DFT results

compound & space group & case & functional & result & experiment \\
\hline
NbVO2 & No. 166 & - & r²SCAN & maximum local moment m_max 1.06 μB; magnetic polarization J 0.10 T; absolute spin polarisation at the Fermi level 19 %; E(lowest non-FM order) − E(FM) -49 meV per magnetic atom & - \\
Ti3In & Pm-3m & - & r²SCAN & calculated density 5.74 g/cm^3; cohesive energy 4.31 eV per atom; Fermi-level density of states 0.58 per eV per atom & - \\
K4ZnAs2 & No. 166 & - & HSE & average volume per atom 37.1 Å³/atom & volume 36.67 Å³/atom (293 K, diffraction) \\
LaB2C2 & No. 127 & - & r²SCAN & calculated density 5.27 g/cm^3; energy above the convex hull of competing phases -103 meV atom⁻¹; cohesive energy 6.83 eV per atom; Fermi-level density of states 0.18 per eV per atom & - \\
CoF3 & C2/c & transition: Néel & r2SCAN+U fit to orders & Curie-Weiss temperature from energy mapping -563 K; magnon bandwidth W from a fit to the energies of magnetic configurations 69 meV; magnon velocity from energy mapping 22.7 km s⁻¹ & - \\
Lu3MnC4 & No. 71 & - & r²SCAN & bulk modulus B 148 GPa & - \\
La2UN3 & Immm & - & r²SCAN & bulk modulus B 128 GPa & - \\
TlAgTe & No. 11 & - & r2SCAN+rVV10 & ΔH_f -0.23 eV per atom & TlAgTe (Pnma): formation enthalpy -62.8 kJ/mol (298 K, EMF) \\
K2Au3Pb & No. 194 & - & r²SCAN & net spin moment 0.00 μB per atom & - \\
Mo3Se4 & P63/m & - & a Pourbaix diagram (r2SCAN, with tabulated energies of ions and oxides) & proportion of atoms other than O and H forming aqueous or gaseous species at 0 V and pH 0 14 %; volume of oxygen-bearing solid decomposition products relative to the original volume at 0 V and pH 0 0.0; Pourbaix decomposition energy at pH 0 and 0 V 0.40 eV per atom & - \\
VCr2C2 & Cmcm & compare: mixture & RPBE & volume calculated with the RPBE functional 9.40 Å³/atom; formation energy computed using the RPBE functional -0.150 eV per atom; maximum atomic moment m_max at the RPBE level 0.00 μB & volume 9.27 Å³/atom (diffraction) \\
TlLuMg3S5 & No. 11 & - & r2SCAN+rVV10 & ΔH_f -1.66 eV per atom & - \\
BaCuF4 & No. 63 & - & HSE & calculated minimum vertical gap between the valence and conduction bands 4.46 eV; calculated density 5.25 g/cm^3 & - \\
LiVSiO5 & No. 11 & - & r2SCAN+U & ΔH_f -2.64 eV per atom & - \\
CoVO4 & I41md & - & r2SCAN+U & average volume per atom 9.2 Å³/atom & - \\
La2NiCrO6 & No. 14 & - & r2SCAN+U fit to orders, Monte Carlo & Curie temperature from exchange parameters fitted to energies of magnetic configurations 76 K & - \\
LiLuS2 & No. 166 & - & GGA-PBE & average volume per atom 19.6 Å³/atom & - \\
Cs2Hg6Te7 & No. 102 & no spin & r2SCAN+rVV10 & calculated bandgap energy 0.69 eV & - \\
Cs3NiO2(O2)2 & No. 2 & - & r²SCAN & ΔH_f -1.07 eV per atom & - \\
Na4SnO4 (sodium orthostannate) & No. 2 & - & GGA-PBE & average volume per atom 15.6 Å³/atom & volume 15.05 Å³/atom (293 K, diffraction) \\
NaPt2BeAs & No. 139 & - & r2SCAN+rVV10 & net spin moment 0.00 μB per atom & - \\
Cs2Sn3Se7 & C2 & - & r2SCAN+rVV10 & average volume per atom 33.9 Å³/atom & - \\
MgSb2Br2 & R-3m & - & r2SCAN+rVV10 & average volume per atom 31.4 Å³/atom & - \\
Rb2HoIO6 & No. 225 & - & GGA-PBE & average volume per atom 14.8 Å³/atom & - \\
BeAl2O4 (beryllium aluminate) & No. 81 & - & GGA-PBE & net spin moment 0.00 μB per atom & - \\
Li5PrO4 & C2/m & - & r²SCAN & average volume per atom 10.6 Å³/atom & - \\
CmPdAl & P-62m & - & r²SCAN & ΔH_f -0.80 eV per atom & - \\
Ba2IrH5 & No. 9 & gap: HSE06 & the Bethe-Salpeter equation (on r2SCAN's bands, from HSE06's gap) & optical gap (first bright exciton, based on the HSE06 fundamental gap) 0.90 eV & - \\
UNi2Ge2 & No. 139 & - & GGA-PBEsol & ΔH_f -0.39 eV per atom & - \\
Na2PuF6 & No. 147 & - & HSE & average volume per atom 12.9 Å³/atom & - \\
KSnON & No. 156 & - & r2SCAN+rVV10 & calculated bandgap energy 0.88 eV & - \\
OsO2F & No. 9 & - & r2SCAN+rVV10 & net spin moment 0.00 μB per atom & - \\